First-principles data

1. MgZnO2 (Pmn21), +2% biaxial strain in the (001) plane: HSE06@PBE computed band gap Eg 3.66 eV; vs experiment: Mg0.5Zn0.5O (alloy): band gap = 4.5 eV (film, metastable solid solution)
2. hexagonal chromium disilicide: DFT-PBE volume 11.9 Å³ per atom; vs experiment: volume = 12.02 Å³/atom (diffraction)
3. CdSbS2Br (C2/m), +3% uniaxial strain along [100]: HSE06@PBE computed lowest direct bandgap 2.338 eV
4. L12 AgAu3 (Pm-3m): WC volume 17.0 Å³ per atom
5. graphite (carbon) (P6_3/mmc), (0001) plane strained biaxially by +1%: GFN1-xTB (tight binding) ΔE vs. the undeformed cell 7.783 meV per atom, mean in-plane stress σ∥ (positive = tensile) 14.24 GPa
6. CdI2-type MgBr2 (P-3m1), -1% biaxial strain in the (0001) plane: DFT (r2SCAN) computed band gap Eg 5.24 eV; vs experiment: unstrained MgBr2 (P-3m1): band gap = 8.2 eV
7. LaOBiS2, nanosheet, biaxial strain ε∥ = -0.8%: HSE06@PBE ionization energy 5.47 eV
8. Al2S3 (aluminium sulphide) (R-3c): DFT (r2SCAN) volume 17.2 Å³ per atom
9. hexagonal-diamond germanium (P6_3/mmc), external pressure of 4.5 GPa: optB88-vdW computed band gap Eg 0.00 eV
10. Ca3La3CdPb (R-3m): DFT-PBEsol cell parameter a 6.953 Å, lattice parameter c 17.92 Å, theoretical density 5.687 g/cm3, mean nearest-neighbour (NN) spacing 3.476 Å
11. β′-TaRu, (001) plane strained biaxially by -2%: DFT-PBE εzz (z normal to the (001) plane) 2.535 %
12. Gd9W4Sb (P6_3/mmc): PBE+U cell parameter a 9.746 Å, lattice parameter c 9.294 Å